Computed values

crystal, space group, system, functional, calculated band gap [eV], experiment
BaSrSi, F-43m, -, HSE06, 0.60, -
Ba1 O6 Sr1 Zr2, No. 121, -, DD-r2SCANH, 5.99, -
Pt1 Zn2, No. 164, -, HSE06, 0.00, -
ruthenia (RuO2), No. 136, -1.5% biaxial strain in the (110) plane, r²SCAN, 0.00, "unstrained RuO2 (P42/mnm): band gap = 0 eV (a metal, no gap)"
B1 Ga1 P2, No. 8, -, r2SCAN+D3(BJ), 0.79, -
SiC, Imm2, at 15 GPa, evGW0@r2SCAN, 1.21, "SiC (8-layer polytype, P63mc) at ambient pressure: band gap = 2.8 eV (optical)"
CaO2, C2/c, -, DD-RSH-CAM, 7.93, -
zinc monoxide (ZnO), -, -0.8% biaxial strain in the (10-10) plane, HSE06, 2.35, "unstrained ZnO (P63mc): band gap = 3.44 eV (0 K, direct)"
Mg2 O7 Sb2, No. 12, -, HSEsol, 4.25, -
H6 Ir1 K1 Pb1, No. 156, -, HSE06, 2.76, -
Cu2 Mg3 Rh1, No. 164, -, HSE06, 0.00, -
MnAl2, P4/mmm, -, PBEsol, 0.00, -
Hf3 Pt1 Se8, No. 164, -, r2SCAN+rVV10, 0.49, -
S3 Sr2 Y1, No. 164, on the lattice of Ca2YS3, r²SCAN, 0.00, -
Ge1 Pt3 Si2 Ti1 Zr2, No. 44, -, QSGW, 1.66, -
Au1 Pd1 Zn1, No. 8, -1.5% biaxial strain in the (001) plane, HSE06, 0.00, -